Formula & Symmetry & System & Method & Remark & Result & observed \\
\hline
KCoSe$_2$ & R3m, No. 160 & - & mBEEF & - & volume per atom 21.5 Å3/atom & - \\
Mg2Cd2Zn2Se3S3 & P1 & - & HISS & - & volume per atom 23.9 Å3/atom & - \\
Sc$_3$AlO & P6$_3$/mmc, No. 194 & - & HSE06 hybrid DFT & - & compression modulus 98 GPa & - \\
AlNbO$_4$ & P2/c, No. 13 & - & HSE06 hybrid DFT & - & volume per atom 10.0 Å3/atom & - \\
MgHgTe2 & P-4m2 & - & HSE06 hybrid DFT & without LO-TO splitting & ω$_{max}$(Γ) 251 cm-1 & - \\
In$_2$NSb & Pmc2$_1$, No. 26 & - & WC & - & DOS within ~0.2 eV of E$_F$ 0.244 states/eV per atom & - \\
InAl$_2$N$_3$ & Cmc2$_1$, No. 36 & - & r2SCAN meta-GGA & - & volume per atom 11.9 Å3/atom & - \\
LaAuSi & I-4m2 & - & MACE-MPA-0 (machine-learned potential) & - & ΔH$_f$ -0.84 eV/atom & - \\
Cs$_3$TlF$_4$ & R3m, No. 160 & (0001)-plane biaxial strain: +1% & RS-DDH & - & theoretical minimum direct band gap 7.547 eV & - \\
Mo$_2$Ru$_3$Ni & P$\bar{6}$m2, No. 187 & under +4.5% shear between [11$\bar{2}$0] and [1$\bar{1}$00] & HSE06 hybrid DFT & doubtful & elastic strain energy 10.43 meV per atom; τ 5.185 GPa & - \\
O1-NiO$_2$ & P$\bar{3}$m1, No. 164 & [1$\bar{1}$00] axis strained by +1.6%, remaining dimensions unchanged & r2SCAN+D3(BJ) & - & lowest Γ-point phonon frequency excluding acoustic modes (imaginary reported as negative) 522.1 cm-1 & - \\
LiLuOS & P4/nmm, No. 129 & - & HSEsol & - & theoretical band gap E$_g$ 3.83 eV & - \\
ZrS$_2$ & C2/m, No. 12 & - & PET-MAD-S 1.6+D3(BJ) (machine-learned potential) & - & volume per atom 23.0 Å3/atom & - \\
BaNi$_2$Si & Pmmn, No. 59 & - & r2SCAN meta-GGA & - & lowest Γ-point phonon frequency excluding acoustic modes (imaginary reported as negative) 52.32 cm-1 & - \\
ordered Ga$_{0.5}$Al$_{0.5}$BAs$_2$ & Amm2, No. 38 & - & TASK & - & theoretical band gap E$_g$ 1.24 eV & - \\
D1a WNi$_4$ & - & - & SevenNet-0 (machine-learned potential) & - & maximum zone-centre vibrational frequency of the computational cell 241.4 cm-1 & - \\
CsAgI$_2$ & P4/nmm, No. 129 & - & SevenNet-0 (machine-learned potential) & - & ΔH$_f$ -1.03 eV/atom & - \\
MgCu$_2$SnSe$_3$Te & Cm, No. 8 & - & r2SCAN+D3(BJ) & - & theoretical band gap E$_g$ 0.21 eV & - \\
Mn$_2$W & C2/m, No. 12 & - & SevenNet-l3i5 (machine-learned potential) & - & lowest Γ-point phonon frequency excluding acoustic modes (imaginary reported as negative) 86.82 cm-1 & - \\
CdZn4S5 & R3m & - & DFT (PBEsol) & - & ε$_s$ 9.2 & - \\
Sr$_2$P$_2$O$_7$ & C2/m, No. 12 & - & TPSS & - & electron band mass 0.50 m₀ & - \\
Cs2SrSn2Se3S & Cm & - & HSE06 hybrid DFT & - & theoretical band gap E$_g$ 1.29 eV & - \\
CuS & F$\bar{4}$3m, No. 216 & - & SCAN+rVV10 & - & ΔH$_f$ -0.31 eV/atom & CuS (hexagonal, P63/mmc): formation enthalpy -53 kJ/mol \\
Hf4ZnC2S & P-6m2 & - & MS-PBEl & doubtful: it includes the strain energy of another functional's geometry & ΔH$_f$ -0.96 eV/atom & - \\
ordered In$_{0.25}$Al$_{0.75}$N & P3m1, No. 156 & [0001] axis strained by +3%, remaining dimensions unchanged & r2SCAN meta-GGA & - & nearest-neighbor distance averaged over all atoms 1.938 angstrom; min. N–1NN distance 1.896 angstrom; maximum first-shell N–neighbour separation r$_{max}$ 2.088 angstrom & - \\
TiWC2 & R3m & - & DFT (PBEsol) & without LO-TO splitting & ω$_{max}$(Γ) 753 cm-1 & - \\
Ta4NiIr7 & C2/m & +1% biaxial strain in the (001) plane & r2SCAN+rVV10+SOC & - & volume per atom 15.0 Å3/atom & - \\
NaSr2LaSe4 & P2/m & -0.5% biaxial strain in the (001) plane & PET-OMAD-S (machine-learned potential) & - & elastic strain energy 0.260 meV per atom; average in-plane stress (σ$_{xx}$ + σ$_{yy}$)/2 (tensile > 0) -0.297 GPa & - \\
Mg2YFe2 & I4/mmm & - & SevenNet-0 (machine-learned potential) & - & lowest Γ-point phonon frequency excluding acoustic modes (imaginary reported as negative) 98.11 cm-1 & - \\
ordered Ga$_{0.8}$Al$_{0.2}$N & R3m, No. 160 & - & r2SCAN meta-GGA & - & theoretical density 5.581 g/cm³; nearest-neighbor distance averaged over all atoms 1.928 angstrom; cell length a 3.162 angstrom; unit-cell parameter c 38.74 angstrom; average of the 4 shortest interatomic distances from the N site 1.937 angstrom & - \\
Sr$_2$AuSb & P4/mmm, No. 123 & - & TPSS & - & ΔH$_f$ -0.85 eV/atom & - \\
ordered Hg$_{0.5}$Zn$_{0.5}$C$_2$N$_2$S$_2$ & I$\bar{4}$, No. 82 & - & DFT (PBEsol) & without LO-TO splitting & ω$_{max}$(Γ) 2178 cm-1 & highest zone-centre phonon 2158 cm⁻¹ (powder, FTIR absorption) \\